First-principles data

Compound & Space group & System & Method & Remark & Result & experiment \\
\hline
Fe4IrNiGe2 & P-4m2 & - & r²SCAN & doubtful: it relaxed to a cell whose proportions differ from the given one's by over 8% & density of states within about 0.2 eV of the Fermi level 0.389 states/eV per atom; spin polarisation near the Fermi level 2.76 %; largest spin moment on one atom 2.979 μB & - \\
orthorhombic Ag2ZnSiS2Te2 & Fmm2, orthorhombic & - & sX-LDA & - & computed band gap 0.3 eV & - \\
orthorhombic Mn2SeTe & Pmmn, orthorhombic & (001)-plane biaxial strain: +1% & HSE06 & not the ground state & largest spin moment on one atom 4.572 μB & - \\
monoclinic AgGaSe2O8 & C2/m, monoclinic & +1.2% uniaxial strain parallel to [001] & HSE06 & - & computed band gap 3.3 eV & - \\
tetragonal BaZrSe3 (barium zirconium selenide) & I4/mcm, tetragonal & - & GGA-PBEsol & - & bulk modulus 64 GPa & - \\
MoWC2 & P-6m2 & - & r²SCAN & - & density of states within about 0.2 eV of the Fermi level 0.172 states/eV per atom; mean Fermi velocity 5.310 10⁵ m/s; shear modulus (Hill average) 277.1 GPa; Young's modulus (Hill average) 669.8 GPa; elastic constant C11 694.5 GPa; elastic constant C12 224.8 GPa & - \\
orthorhombic NaB6C & Amm2, orthorhombic & (001)-plane biaxial strain: +2% & r²SCAN & doubtful & hole mass (harmonic mean over directions) 0.564 m_e & - \\
Fe3Sn & P63/mmc & spins 120° order & SOGGA & - & magnetic moment 0.0 μB per atom & Fe3Sn (P63/mmc): net moment 1.7 μB/atom (at 2 K, by SQUID magnetometry, on a single crystal) \\
rhombohedral LiVSe2 & R3m, rhombohedral & (0001)-plane biaxial strain: -0.75% & LDA & - & volume 16 Å³ per atom & - \\
trigonal HfNbS4 & P-3m1, trigonal & +1.6% uniaxial strain parallel to [1-100] & HSE06 & - & computed band gap 0.0 eV & - \\
C8H10 & Pbca & -4.5% biaxial strain in the (100) plane & LDA & - & volume 8 Å³ per atom & unstrained C8H10 (Pbca): volume 9.77 Å³/atom (150 K, diffraction) \\
LuFeSi & P4/nmm & - & HSE06 & - & formation energy -0.3 eV per atom & - \\
TiS2 (titanium disulfide) & - & 2D slab & HSE06 & - & ionization energy 6.2 eV & - \\
tetragonal Ba2Mg2AsSbF2 & P4mm, tetragonal & - & MGGAC & - & electron effective mass 0.40 electron masses & - \\
beta-lead dioxide & - & - & AM05 & doubtful: it includes the strain energy of another functional's geometry & formation energy -0.7 eV per atom & formation enthalpy -277 kJ/mol, or -0.957 eV/atom (rutile, 298 K) \\
orthorhombic MoW3Te8 & Imm2, orthorhombic & (010)-plane biaxial strain: -2% & rev-vdW-DF2 & doubtful & hole mass (harmonic mean over directions) 0.546 m_e & - \\